First-principles data

Fe3Mn in #123
functional: r²SCAN
energy of formation: 0.1 eV per atom

VMnCsBr6 in #156
functional: r2SCAN+U+rVV10
calculated band gap: 1.2 eV

barium tantalum oxynitride in #152
functional: GGA-PBE
volume: 14 Å³ per atom

Sn3MnLi2O8 in #14
functional: r2SCAN+U
net moment: 0.0 μB per atom

TcFe2NiO6 in #7
functional: r2SCAN+U
calculated band gap: 1.2 eV

Be4NaP3 in #166
functional: GGA-PBE
net moment: 0.0 μB per atom

AuBiBaO2 in #11
functional: r2SCAN+rVV10
calculated least direct gap: 2.21 eV

GaMnNi2 in #139
functional: GGA-PBE
net moment: 1.0 μB per atom
lab value: GaMnNi2 (Fm-3m): saturation moment per atom = 1.05 μB

WLuN3 in #26
functional: r2SCAN+rVV10
energy of formation: -1.2 eV per atom

scandium chromite in #161
functional: r2SCAN+U
calculated least direct gap: 3.15 eV

Cr3Fe2Na5S10 in #12
functional: r²SCAN
calculated band gap: 0.8 eV

sodium chromate in #63
functional: r²SCAN
volume: 14 Å³ per atom
lab value: volume = 13.84 Å³/atom (diffraction)

pentlandite nonacobalt octasulfide
functional: GGA-PBE
net moment: 0.0 μB per atom

L12 IrMn3 in #221
functional: GGA-PBE
density: 11.84 g/cm³
energy above competing phases: -8 meV/atom
cohesive energy: 4.94 eV/atom
states at Fermi level: 0.81 per eV per atom
lab value: density = 11070 kg/m³ (L12 (AuCu3 type))

Be8Co17Nb4Si11 in #160
functional: r²SCAN
density: 6.64 g/cm³
energy above competing phases: 71 meV/atom
cohesive energy: 5.17 eV/atom
states at Fermi level: 0.16 per eV per atom

Tl2MgSiTe4 in I-42m
functional: HSEsol
volume: 30 Å³ per atom